Simulation summary

r²SCAN+rVV10 predicts that FrLuO2 [R-3m] has a bulk modulus B of 95 GPa.

r2SCAN gives WB2 [R-3m] a bulk modulus B of 322 GPa. Experiment gives WB2 (P63/mmc) a bulk modulus of 349 GPa (powder, ultrasonic).

r2SCAN gives HoIrIn [P-62m] a bulk modulus B of 123 GPa.

r2SCAN predicts that IrBiSb [P2_1/c] has a bulk modulus B of 115 GPa.

r²SCAN+rVV10 gives NaPtGa2 [R-3m] a bulk modulus B of 42 GPa.

r2SCAN predicts that CaWO4 [Pbcn] has a bulk modulus B of 81 GPa. In the lab, CaWO4 (scheelite, I41/a) shows a bulk modulus of 76.5 GPa (single crystal, 298 K, adiabatic).

r2SCAN gives In2SiO5 [P21/c] a bulk modulus B of 169 GPa.

r2SCAN predicts that MnRu3Ga4 [R-3m] has a bulk modulus B of 188 GPa.

r2SCAN gives Tb2Ni2Zn [Immm] a bulk modulus B of 95 GPa.

r2SCAN predicts that LaHfTaO6 [P2_12_12_1] has a bulk modulus B of 172 GPa.

r2SCAN gives MnTi4O10 [I4_1/a] a bulk modulus B of 193 GPa.

r²SCAN+rVV10 gives PbBiCuO2Te [P4/nmm] a bulk modulus B of 51 GPa.